Simulation summary

α-Ga2O3 (space group #167) / MACE-MPA-0 (machine-learned potential) / atomic volume: 10.0 Å^3/atom; vs measured: Ga2O3 (C2/m): volume 10.44 Å³/atom (273 K, diffraction)
orthorhombic MoRu11 (space group #25), +3% uniaxial strain along [100] / CHGNet 0.3.0 (machine-learned potential) / atomic volume: 14.2 Å^3/atom
AuBiTe2O8 (space group P2), at 4 GPa / DFT-PBEsol / atomic volume: 13.4 Å^3/atom
trigonal ordered Ga0.5Al0.5P0.875As0.125 (space group #156) / DFT-PBEsol / atomic volume: 20.6 Å^3/atom
orthorhombic Ag2S (space group #63), -1.5% biaxial strain in the (001) plane / DFT-PBEsol / atomic volume: 19.3 Å^3/atom; vs measured: unstrained Ag2S (P21/c): volume 18.90 Å³/atom (diffraction)
hexagonal BaCl2 / r2SCAN+D3(BJ) / atomic volume: 29.0 Å^3/atom; vs measured: BaCl2 (Fm-3m): volume 32.95 Å³/atom (diffraction)
Ge3Si (space group C2/m), +1% uniaxial strain along [001] / Tersoff (force field) / atomic volume: 22.1 Å^3/atom
AgNi3In2 (space group P-6m2) / RPBE / atomic volume: 17.8 Å^3/atom